First-principles data

According to r²SCAN+rVV10+SOC, AgCuAl₂Te₄ (silver copper aluminum telluride) [No. 82] (+3% biaxial strain in the (100) plane, other dimensions held) has a calculated Eg of 1.16 eV.

At the HSEsol level, NbTaSi2C4 [P3m1] shows a calculated Eg of 0.00 eV.

According to DFT-r2SCAN, Nb₄InSiC₂ [No. 187] has a calculated Eg of 0.00 eV.

At the DFT-PBEsol level, the Mg-Ti compound Mg₃Ti₂ [No. 166] shows a calculated Eg of 0.00 eV.

At the DFT-PBEsol level, NbZr₃C₂N₂ [No. 65] (on the lattice of HfZr3C2N2) shows a calculated Eg of 0.00 eV.

At the r²SCANh level, Li₂O (lithium oxide) [No. 225] (+1.6% biaxial strain in the (110) plane) shows a calculated Eg of 6.48 eV. When unstrained Li2O (Fm-3m) is measured, the band gap is 8.0 eV (single crystal).

According to DFT-HSE06, the Mo-Ni-Ga compound MoNiGa [No. 107] (on the lattice of TaNiGa) has a calculated Eg of 0.00 eV.

According to r²SCAN+rVV10, the Ti-Ir-Cu compound TiIrCu₄ [No. 216] has a calculated Eg of 0.00 eV.

According to r²SCAN+D3(BJ), V₃MoO₆ (vanadium molybdenum oxide) [No. 146] (remark: doubtful) has a calculated Eg of 0.00 eV.

At the DFT-PBEsol level, HfS₂ (hafnium sulfide) [No. 87] shows a calculated Eg of 1.05 eV. Measurements on HfS2 (1T octahedral layered, P-3m1) find a band gap of 1.96 eV.

At the WC level, CuAu-ordered GaAlN2 [P-4m2] (+3.38% shear strain between [100] and [001]) shows a calculated Eg of 2.80 eV.

According to DFT (LDA), HfGeAs [No. 129] has a calculated Eg of 0.00 eV.

At the HSE06+D3(BJ) level, Hg2AsI2 [P-1] shows a calculated Eg of 2.28 eV.

At the DFT-PBEsol level, KNaIn₂I₃Br [No. 6] shows a calculated Eg of 2.06 eV.

At the DFT-HSE06 level, CuGaW₂O₆ (copper gallium tungsten oxide) [No. 146] (-0.8% biaxial strain in the (0001) plane) shows a calculated Eg of 0.00 eV.

At the MS-B86bl level, the Y-Fe-Ru-Ni compound Y₄FeRuNi₂ [No. 139] shows a calculated Eg of 0.00 eV.